Simulation summary

| Formula | Space group | Case | measured | Theory | Remark | Result |
|---|---|---|---|---|---|---|
| monoclinic SnSi₁₃ | #8 | neutral Si vacancy (site 12 of 13), 42 atoms per supercell | - | GGA-PBEsol | - | average displacement of first-nearest-neighbor atoms away from the defect site -0.420 angstrom; maximum host-atom displacement 0.895 angstrom |
| MoPt2-type Ni₂V(001) slab | - | 11.3 Å thick | - | MEAM (force field) | - | surface formation energy 2.44 J/m^2 |
| trigonal Sn₂GeSi | #156 | neutral Ge vacancy (next to 3 Si and 1 Sn), 32-site supercell, all Δμ = 0 relative to the elemental phases | - | PET-OMat-S (machine-learned potential) | - | E_form 1.72 eV |
| monoclinic MoWSi₄(100) slab | #12 | 11.8 Å thick | - | WC | - | E_vac − E_F 4.51 eV |
| CuO | P42/mmc | - | CuO (C2/c): volume = 9.85 Å³/atom (diffraction) | LDA | - | V/N 10.3 A^3/atom |
| trigonal AlGaNP(11-20) slab | #156 | 8.9 Å thick | - | rSCAN | doubtful: it includes the strain energy of another functional's geometry | surface formation energy 0.43 J/m^2 |
| B1 caesium bromide | - | neutral Cs vacancy, 32 atoms per supercell | - | GGA-PBEsol | - | average displacement of first-nearest-neighbor atoms away from the defect site 0.155 angstrom; maximum host-atom displacement 0.155 angstrom |
| rhombohedral BiTlSeTe(11-20) slab | #160 | 8.7 Å thick | - | PBE+D3(BJ) | doubtful: it includes the strain energy of another functional's geometry | surface formation energy 0.50 J/m^2 |
| orthorhombic GaInP₂(110) slab | #31 | 10.7 Å thick | - | PBE0@PBE | - | electron affinity 2.98 eV |
| Al2O3 | - | (0001) film, about 9 Å thick | - | r²SCAN+D3(BJ) | - | electron affinity 1.35 eV |
| zinc-blende SiGe | F-43m | (110) surface, 9.8 Å film, hydrogen-capped | - | LAK | doubtful: it includes the strain energy of another functional's geometry | surface energy referenced to the bulk and molecular H₂ 0.151 J/m^2 |
| CoAg | R-3m | - | - | GGA-PBEsol | - | V/N 13.8 A^3/atom |